formula	space group	system	functional	remark	result	experiment
Tl2VCS	P-6m2	(11-20) surface, 3.5 Å film	DFT-LDA	-	magnetic moment per atom 0.20 μ_B/atom	-
cubic Rb2OsBr6	Fm-3m, No. 225	-	DFT (PBEsol)	-	average volume per atom 30.6 Å^3/atom	-
Si3C2Ge	Imm2	-	MACE-MPA-0 (machine-learned potential)	-	polycrystalline shear modulus in the Voigt-Reuss-Hill approximation 68.91 GPa; Young's modulus (Voigt–Reuss–Hill average) 179.8 GPa; Poisson's ratio (Hill) 0.305; Vickers hardness (empirical model) 10.40 GPa; polycrystalline P-wave velocity 8.073 km/s; transverse acoustic velocity vT in polycrystalline form 4.276 km/s	-
orthorhombic ordered Ga0.2Al0.8As(100) surface	Imm2, No. 44	6.1 Å thin film	HSE06@PBE	-	EA 4.79 eV	-
LaScTe	-	(100) film, about 9 Å thick (on the ordered crystal's own axes), with Nb for the outermost Sc	DFT (PBE)	-	DOS within ~0.2 eV of EF 1.165 states/eV per atom	-
cubic MnPtSb	F-43m, No. 216	-	DFT (PBE)	doubtful: it includes the strain energy of another functional's geometry	formation energy -0.34 eV per atom	-
trigonal Ba3Zr2SnO9	P-3m1, No. 164	-	rigid-ion Morse (force field)	-	average volume per atom 14.5 Å^3/atom	-
monoclinic HfZr2TiSO7	C2, No. 5	-	DFT (PBE)	doubtful: it includes the strain energy of another functional's geometry	formation energy -2.95 eV per atom	-
Ge3Si3N8	R3	neutral N vacancy (next to 1 Ge and 2 Si), 28-atom cell, from the pure elements	DFT (PBEsol)	doubtful: it includes the strain energy of another functional's geometry	formation enthalpy 4.01 eV	-
monoclinic GaAl5N6	Cm, No. 8	Al_i^0, simulation box of 36 atoms	DFT (PBE)	-	net μ_spin per cell 1 μ_B; largest local magnetic moment (spin contribution) 0.161 μ_B	-
monoclinic Hf3S4Se2	Cm, No. 8	two-dimensional crystal, 2 monolayers	HSE06@PBE	-	computed electronic band gap 1.58 eV	-
tetragonal TiAg	P4/nmm, No. 129	-	DFT-LDA	-	average volume per atom 16.0 Å^3/atom	TiAg (P4/mmm): volume = 17.17 Å³/atom (diffraction)
Y4AgHg2In	R-3m	-	DFT (r2SCAN)	-	unit-cell parameter a 5.232 Å; lattice constant c 25.70 Å; crystallographic density Dx 8.008 g/cm3; mean nearest-neighbour distance 3.148 Å; separation of the closest pair of atoms 3.132 Å	-
rhombohedral ordered In0.5Ga0.5S	R3m, No. 160	two-dimensional crystal, 3 monolayers	PBE+D3(BJ)	-	directionally averaged hole effective mass (harmonic mean) 3.313 mₑ	-
trigonal ordered In0.5Al0.5N	P3m1, No. 156	Fe_Al, ε_biaxial = +1.6%, strain plane (0001) in the ordered-cell basis, doping level 1/9	DFT (PBEsol)	doubtful	substitution energy E_sub 3.61 eV	-
trigonal ordered Si0.5Ge0.25Sn0.25(11-20) surface	P3m1, No. 156	8.2 Å layer with hydrogen surface passivation	PET-OMat-S (machine-learned potential)	-	surface energy referenced to the bulk and molecular H2 0.134 J m⁻²	-
tetragonal BaSrBiCl(110) surface	P4/mmm, No. 123	9.9 Å thin film	hybrid DFT (HSE06)	-	computed Eg^dir 0.918 eV	-
trigonal Pt2STeSe2	P3m1, No. 156	-	PBE+D3(BJ)	-	crystallographic density Dx 9.800 g/cm3; mean nearest-neighbour distance 2.534 Å; unit-cell parameter a 3.803 Å; lattice constant c 9.575 Å; avg. distance from Se to its 3 NNs 2.540 Å; avg. distance from Te to its 3 NNs 2.622 Å	-
ordered Sc0.5Al0.5N	-	film with its surfaces parallel to the (11-20) planes, ≈9-Å-thick layer, film plane {110} in the underlying cubic frame, outermost Al exchanged for In	DFT (r2SCAN)	-	EA 3.20 eV	-
SnZnSe2	R3m	-	PBE+D3(BJ)	-	unit-cell parameter a 3.985 Å; lattice constant c 23.46 Å; crystallographic density Dx 5.282 g/cm3; mean nearest-neighbour distance 2.564 Å; mean interlayer spacing ⟨d⟩ 7.821 Å	-
simple cubic Ge(111) surface	-	6.2 Å thin film	WC	-	surface energy σ 1.03 J m⁻²	Ge (Fd-3m): surface energy = 1.06 J/m² ((111) face)
trigonal Mg3Cd3SeTe5	P3m1, No. 156	Al_Mg (site 2 of 3), 1-in-9 replacement	DFT (r2SCAN)	doubtful	computed maximum gap around the Fermi energy 1.110 eV	-
Rb2ClBr	P4/mmm	(110) surface, 11.6 Å film	PBE0@PBE	-	EA 0.94 eV	-
tetragonal Mo3B2(100) surface	P4/mbm, No. 127	6.0 Å thin film	DFT (r2SCAN)	-	computed electronic band gap 0.00 eV	-
21R-SiC	-	Ga_Si (site 1 of 7), 14.3% Ga substitution	DFT (PBEsol)	-	computed maximum gap around the Fermi energy 0.343 eV; computed energy gap between occupied and unoccupied states 0.000 eV	undoped SiC (21R, R3m): band gap = 2.86 eV (exciton energy gap, at 4.2 or 6 K)
L12 PdAu3	-	-	DFT (r2SCAN)	-	compression modulus 161 GPa	-
rokühnite (H4FeO2Cl2)	-	(110) slab, 5.8 Å thin film	DFT (PBE)	-	work function φ 4.12 eV	-
Be3ZnSTeSe2	Cm	-	MACE-MPA-0+D3(BJ) (machine-learned potential)	-	polycrystalline shear modulus in the Voigt-Reuss-Hill approximation 38.69 GPa; Young's modulus (Voigt–Reuss–Hill average) 100.2 GPa; highest Gamma-point phonon wavenumber of the calculated cell 578.9 cm-1; mixing energy relative to Be3ZnSSe3 and Be3ZnSTe3 in the R3m structure 38.81 meV/atom	-
Cs2ScInF6	Fm-3m	-	DFT (PBE)	-	unit-cell parameter a 9.462 Å; crystallographic density Dx 4.231 g/cm3; mean nearest-neighbour distance 2.370 Å; separation of the closest pair of atoms 2.041 Å	-
trigonal ordered Sn0.5Ge0.25Si0.25	P3m1, No. 156	V_Ge^0 (next to 3 Si and 1 Sn), 32-atom host supercell, chemical potentials taken from the elemental phases	DFT (PBE)	doubtful: it includes the strain energy of another functional's geometry	formation enthalpy 1.24 eV	-
trigonal LiGaS2(11-20) surface	P3m1, No. 156	11.4 Å thin film	DFT-LDA	-	E_vac − E_VBM 5.93 eV	-
trigonal SrZn2Sb2	P-3m1, No. 164	-	DFT (r2SCAN)	doubtful	DOS within ~0.2 eV of EF 0.017 states/eV per atom	-